- WHf3Se2Te6 [P3m1], on the lattice of WMo3Se2Te6: DFT (LDA) computed band-gap energy 0.00 eV
- In3PAs2 [I-4m2]: PBE0 computed band-gap energy 0.94 eV [expt.: In3PAs2 (alloy, F-43m): band gap = 0.7 eV (0 K, transmission edge and photoluminescence)]
- NbHfGeO6 [Imm2]: DFT-PBE computed band-gap energy 0.00 eV
- ScBiAl2O6 [R3], +3% biaxial strain in the (0001) plane: DFT-HSE06 computed band-gap energy 4.07 eV
- SnSSe [P2/m], +2% uniaxial strain along [001]: r2SCAN+D3(BJ)-ATM computed band-gap energy 0.98 eV [expt.: SnSSe (alloy, P-3m1): band gap = 1.59 eV (nanostructure, diffuse reflectance)]
- Na2Mn2AsSb [P4mm], +2.4% uniaxial strain along [110], other dimensions held: DFT-PBEsol computed band-gap energy 0.22 eV
- MoZrN2 [P-6m2]: r2SCAN+rVV10 computed band-gap energy 0.00 eV
- PbZnSc2 [P4/mmm], +4.5% strain along [100], no Poisson relaxation: DFT (LDA) computed band-gap energy 0.00 eV
- cubic CsPbCl3 [Pm-3m], -1.6% biaxial strain in the (001) plane: HSE06@PBE computed band-gap energy 2.55 eV
- 4H-carborundum: PBE0@PBE computed band-gap energy 3.83 eV [expt.: band gap = 3.3 eV (4H, indirect)]
- tungsten triselenide (WSe3) [P4/ncc]: PBE0 computed band-gap energy 1.39 eV
- InGaPSb [Pmm2]: SCAN computed band-gap energy 0.00 eV
- trigonal tellurium, under +1.5% shear between [1-100] and [11-20]: DFT (LDA) (remark: doubtful: so small a gap may close between the k-points) computed band-gap energy 0.03 eV [expt.: unstrained Te (P3121): band gap = 0.33 eV (0 K)]
- Pd2LaSb2 [P4/nmm], under +2.25% shear between [110] and [001]: DFT-PBE computed band-gap energy 0.00 eV [expt.: unstrained Pd2LaSb2 (P4/nmm): band gap = 0 eV (a metal, no gap)]
- SnSi3Ge4 [Amm2], (001) in-plane biaxial strain of +2.4%: DFT-HSE06 computed band-gap energy 0.54 eV
- Sc5BN6 [R32]: DFT-r2SCAN computed band-gap energy 2.04 eV
- GeSi3O8 [C2]: PBE0 computed band-gap energy 7.33 eV
- Ti2Cl3I3 [Amm2]: DFT (LDA) computed band-gap energy 0.00 eV
- InScAl2N4 [P3m1], at 9 GPa: DFT-HSE06 computed band-gap energy 2.82 eV
- W2SO9 [Cmmm], 3 GPa: DFT-PBE computed band-gap energy 0.00 eV
- Au3Pd [I4/mmm], -0.75% strain applied along the [001] axis: DFT-PBEsol computed band-gap energy 0.00 eV
- In2Al2P3As [Pm]: WC computed band-gap energy 0.93 eV
- Sn2Ag5Pd [Pmm2], (100) in-plane biaxial strain of +3%: DFT-PBE computed band-gap energy 0.00 eV
- Ga2InScO6 [R3], (0001) in-plane biaxial strain of +1.5%, no out-of-plane cell relaxation: WC computed band-gap energy 2.48 eV